DFT results

manganese zinc tungsten oxide (MnZn2WO6) [P1], up-up-down spin configuration by BLYP → largest spin moment on one atom 4.424 μB, energy relative to the parallel start -12.45 meV per Mn atom
Ti2Co3Ga intermetallic [R-3m] by BEEF-vdW → volume 13.0 Å³/atom
YNiIn [P-62m] by PBEsol → volume 19.4 Å³/atom
barium palladium phosphide (BaPdP2) [Cmcm] by TM (remark: doubtful: it includes the strain energy of another functional's geometry) → formation energy -0.80 eV/atom
Cs6AgAuSe2 [P-6m2] by TM → mean electron effective mass 0.57 m_e
Sb [R-3m] by HSE03 → calculated band gap 0.00 eV; vs experiment: Sb (amorphous): band gap = 0.1 eV
hafnium niobium chromium nitride (HfNbCrN3) [C2/m] by PET-OMat-S (machine-learned potential) (remark: not the ground state) → shear modulus (Hill average) 96.38 GPa, Young's modulus (Hill average) 256.4 GPa, highest zone-centre vibration of the computed cell 630.6 cm⁻¹, energy relative to the Imm2 order -7.205 meV/atom, Poisson's ratio (Hill average) 0.330, longitudinal speed of sound in a polycrystal 6.326 km/s
tantalum zirconium selenide (TaZrSe2) [P63/mmc] by r2SCAN → bulk modulus 98 GPa
MgHg3Se4 [C2/m] by HSE06 → calculated smallest direct gap 1.241 eV
C7H7ClO4 [P-1], at 2 GPa by M06-SX → calculated band gap 3.78 eV
Pb5ZnSTe5 [P3m1] by PBEsol+U+SOC → calculated band gap 0.17 eV
Y3Pt intermetallic [Cmcm], at 6 GPa by r2SCAN → calculated band gap 0.00 eV
Sn3Ge5Se8 [Cm], Cm-ordered, unlike-pair fraction 75% by rev-vdW-DF2 → formation energy -0.33 eV/atom
Y3Co2Sn3 intermetallic [C2/m], -0.75% (001) biaxial strain by r2SCAN → lattice constant a 16.35 Å, lattice constant b 4.322 Å, lattice constant c 5.068 Å, density 6.972 g/cm³, mean distance to the nearest neighbour 2.719 Å, shortest distance from Sn to its first shell of neighbours 2.495 Å
MgZnS2 [P-4m2] by HSE06 (remark: without LO-TO splitting) → highest zone-center phonon frequency 349 cm-1
USiS [P4/nmm] by PBEsol → volume 18.0 Å³/atom; vs experiment: volume = 19.59 Å³/atom (diffraction)
AuNi4In intermetallic [P-6m2] by SevenNet-l3i5 (machine-learned potential) (remark: without LO-TO splitting) → highest zone-center phonon frequency 240 cm-1
AgNi2IO6 [R3] by HSE06 (remark: not the ground state) → volume 11.6 Å³/atom
Pb2HFBr2 [P-4m2] by PBEsol (remark: doubtful: it relaxed to a cell whose proportions differ from the given one's by over 8%) → volume 21.2 Å³/atom
gold boride (Au4B) [R-3m] by SevenNet-0 (machine-learned potential) → volume 17.0 Å³/atom
strontium gold indium germanide (SrAuIn2Ge) [I4mm] by PET-OMAD-S (machine-learned potential) (remark: without LO-TO splitting) → highest zone-center phonon frequency 206 cm-1
CuCN2 [R-3m], uniaxial [0001] strain of -1.5% by PBEsol → volume 9.8 Å³/atom; vs experiment: unstrained CuCN2 (Cmcm): volume = 10.86 Å³/atom (diffraction)
Sb2AlP2As [I4/mmm] by PET-OMAD-S (machine-learned potential) → formation energy -0.01 eV/atom
Hf2CAs [P63/mmc] by r2SCAN → volume 15.8 Å³/atom